Simulation summary

formula; symmetry; theory; volume [Å³ per atom]; experiment
IrAg₂NaCl₆; R-3, rhombohedral; r²SCAN; 23; -
SrTeCl6; R-3; r2SCAN+rVV10; 29; -
Al₄Zn₄Mg₅; I4/m, tetragonal; r²SCAN; 18; -
Cs2CuBrCl6; I4/mmm; r2SCAN+rVV10; 29; -
SnFeNiO₄; Imma, orthorhombic; r2SCAN+U; 12; -
InPd₂Sc₆; Immm, orthorhombic; r²SCAN; 22; -
Ru₃WTi₄; P4/mmm, tetragonal; r²SCAN; 15; -
Ta₄AgSe₆S₂; C2/m, monoclinic; r2SCAN+rVV10; 21; -
AuInSnS3; Cmcm; r²SCAN; 23; -
TlYSn2Cl8; P-1; r2SCAN+rVV10; 30; -
GaNi₆Ca₁₂; Im-3, cubic; r²SCAN; 27; -
Al₃Au₄Y; P4/mmm, tetragonal; r²SCAN; 19; -
MnMgNa₂F₆; P2₁/c, monoclinic; r2SCAN+U; 12; -
HBr phase III; -; r2SCAN+rVV10; 21; volume 23.36 Å³/atom (diffraction)
BeZnS₂; P3m1, trigonal; r²SCAN; 17; -
KCeVO5; C2/c; r²SCAN; 17; -
NpY₅N₆; C2/m, monoclinic; r²SCAN; 15; -
ordered Ba₀.₇₅Sr₀.₂₅Zn₂; P3m1, trigonal; r²SCAN; 24; -
C₇H₂AgI₃O₂; P2₁/c, monoclinic; r2SCAN+rVV10; 17; -
BaHfAs₂O₈; P-3, trigonal; r²SCAN; 15; -
Sr2Ni17; R-3m; r²SCAN; 13; -
URh₂Rb₂S₆; C2/m, monoclinic; r²SCAN; 24; -
In₂Ba₂O₅; Pmm2, orthorhombic; r²SCAN; 17; In2Ba2O5 (Ima2): volume 16.97 Å³/atom (diffraction)
Ti₂ZrN₃; Immm, orthorhombic; r²SCAN; 10; -